| compound | symmetry | case | method | result | expt. |
|---|---|---|---|---|---|
| CaBaCsH3S | P4/nmm | - | DFT-r2SCAN | volume 24 Å³ per atom | - |
| CoAs2O6 | P-31m | - | r2SCAN+U | largest site-resolved magnetic moment 2.67 Bohr magnetons; magnetisation μ_0M 0.00 T; energy gain of the FM state over the most stable alternative spin configuration -7 meV per magnetic atom | ordered moment 2.66 μB (for Co, low-temperature neutron powder diffraction) |
| V2InCl6 | P2/m | face: (0 0 1) | r2SCAN+rVV10 | flatness of the minimum-surface-energy crystal shape 2.91 | - |
| Nb7TiMgGe4C6 | Pm | He_i center | DFT-r2SCAN | binding energy E_b of one inserted He atom -0.57 eV; ΔV_rel(He_i) 5.7 Å^3; change in total magnetic moment of the cell on adding one He atom 0.00 Bohr magnetons | - |
| ordered In0.5Ga0.5As | P-42c | - | r2SCAN+rVV10 | K_0 67 GPa | - |
| Al2GeSe2 | P-3m1 | - | HSE06+D3 | computed direct gap E_g^dir 1.54 eV; computed SOC-corrected band gap 0.73 eV; theoretical density 4.00 g cm⁻³; signed distance to the hull of all other phases (positive above) 37 meV per atom | - |
| Ga8CuAg15B8O32 | C2 | (101) face | DFT-r2SCAN | surface energy per unit area 0.6 J/m² | - |
| BaSi2O5 | P21/c | H_i center | DFT-r2SCAN | binding energy E_b of one inserted H atom -2.33 eV; ΔV_rel(H_i) 2.2 Å^3; change in total magnetic moment of the cell on adding one H atom 1 Bohr magnetons | - |